DFT results

Co2PdNi3 (space group P3m1) / PET-OMat-S (machine-learned potential) / minimum optical phonon frequency ω_min at the Γ point (imaginary modes negative): 65.99 cm-1
Zr2Cd (space group I4/mmm) / DFT-PBE / theoretical density: 7.274 g/cc / mean nearest-neighbour (NN) spacing: 3.092 Å / cell parameter a: 3.092 Å / unit-cell parameter c: 14.08 Å / mean distance between the zirconium site and the 12 closest atoms: 3.160 Å
Cd2SbCl (space group R-3m) / DFT-PBE / theoretical density: 5.711 g/cc / mean nearest-neighbour (NN) spacing: 2.985 Å / cell parameter a: 4.345 Å / unit-cell parameter c: 20.39 Å / mean distance between the antimony site and the 6 closest atoms: 2.937 Å
Na6Cl5I (space group Cmmm), +1.5% biaxial strain in the (001) plane / DFT-PBEsol / cell parameter a: 5.879 Å / unit-cell parameter b: 17.42 Å / unit-cell parameter c: 5.749 Å / theoretical density: 2.493 g/cc / mean nearest-neighbour (NN) spacing: 2.823 Å / shortest I–neighbor distance in the first coordination shell: 2.875 Å
GeSi5 (space group C2/m), -1% uniaxial strain along [001] / PET-OMAD-S (machine-learned potential) / V/N: 20.3 Å³ per atom
TaSnS2 (space group P63/mmc) / DFT-PBE / V/N: 21.4 Å³ per atom; vs experiment: volume 20.49 Å³/atom (diffraction)
ZrTiNb2N4 (space group R3m), +1% biaxial strain in the (0001) plane / optB88-vdW / electronic DOS in a window of about ±0.2 eV centered on the Fermi energy: 0.406 states/eV per atom
Ge2V2Te5 (space group P-3m1) / rVV10 / cell parameter a: 4.124 Å / unit-cell parameter c: 16.61 Å / theoretical density: 6.008 g/cc / mean nearest-neighbour (NN) spacing: 2.867 Å / shortest Ge–neighbor distance in the first coordination shell: 2.986 Å / longest Ge–X distance (X = first-shell neighbor): 3.022 Å
Rb2PbO3 (space group Cmcm), +1.6% uniaxial strain along [100] / DFT-PBEsol / V/N: 20.4 Å³ per atom; vs experiment: unstrained Rb2PbO3 (Cmc21): volume 20.34 Å³/atom (diffraction)
HfTiO4 (space group P-4m2), on the lattice of HfSnO4 / DFT-PBEsol / harmonic average of the effective mass of holes over crystal directions: 1.527 m_e
CuGeAs (space group F-43m) / DFT-PBE / computed bandgap: 0.00 eV
Ga2Te5 (space group I4/m) / PET-OMat-S (machine-learned potential) / formation energy per atom: -0.25 eV atom⁻¹
SnPtS2Te2 (space group Cm) / PET-MAD-S 1.6 (machine-learned potential) / formation energy per atom: -0.35 eV atom⁻¹
Ti3MoSi4 (space group Pmmm) / DFT-r2SCAN / V/N: 14.4 Å³ per atom
Cu3Ni3In2Sb2 (space group Pmm2), -1.2% biaxial strain in the (001) plane / PET-MAD-S 1.6 (machine-learned potential) / V/N: 16.0 Å³ per atom
fluorite-type CoSi2 (space group Fm-3m), -0.8% biaxial strain in the (001) plane / GFN1-xTB (tight binding) (remark: without LO-TO splitting) / top zone-centre optical mode: 344 cm-1
Ag4CuAl5 (space group P-6m2) / DFT-PBEsol / V/N: 15.6 Å³ per atom
HfAlN (space group P31m) / MACE-MPA-0 (machine-learned potential) / formation energy per atom: -0.78 eV atom⁻¹
MgCu5O6 (space group P3m1) / MACE-MPA-0 (machine-learned potential) / formation energy per atom: -0.92 eV atom⁻¹
La2Ni5Si4 (space group Fmmm) / DFT-PBE / V/N: 16.0 Å³ per atom
TiTa8AlC6 (space group P-6m2), -3% uniaxial strain along [11-20] / DFT-r2SCAN / V/N: 12.8 Å³ per atom
trigonal Te (space group P3121) / WC+SOC / computed bandgap: 0.00 eV; vs experiment: band gap 0.33 eV (hexagonal)
LaYRu6Sn4 (space group P6/mmm) / DFT-r2SCAN / electronic DOS in a window of about ±0.4 eV centered on the Fermi energy: 0.864 states/eV per atom / electron spin polarization in an energy window around EF: -27.58 % / largest atomic spin magnetic moment: 0.636 μB
ScFeCl6, two-dimensional (2D) nanosheet, +1% biaxial strain in its plane / DFT-PBE / E_vac − E_VBM: 7.36 eV